Calculated properties

Within DFT-r2SCAN, HfTeSe [P3m1, trigonal] is found to have an enthalpy of formation of -1.27 eV atom⁻¹.
Within r2SCAN+rVV10, SrBe(OH)₄ [C2, monoclinic] is found to have an enthalpy of formation of -1.92 eV atom⁻¹.
Within DFT-r2SCAN, C54 titanium disilicide is found to have an enthalpy of formation of -0.52 eV atom⁻¹. Experimentally, it has a formation enthalpy of -170 kJ/mol (give or take 0.029, by high-temperature calorimetry).
Within DFT-PBE, CsBaBr3 [Cmcm] is found to have an enthalpy of formation of -2.07 eV atom⁻¹.
CsClF₄ [Immm, orthorhombic] was studied in r2SCAN+rVV10, where its enthalpy of formation equals -1.62 eV atom⁻¹.
Within r2SCAN+rVV10, Ca₃CCl₂ [Immm, orthorhombic] is found to have an enthalpy of formation of -1.43 eV atom⁻¹.
Within DFT-HSE06, lithium thioantimonate [P-43m, cubic] is found to have an enthalpy of formation of -0.93 eV atom⁻¹.
Within DFT-r2SCAN, Mg5FeGe3 [C2/m] is found to have an enthalpy of formation of -0.18 eV atom⁻¹.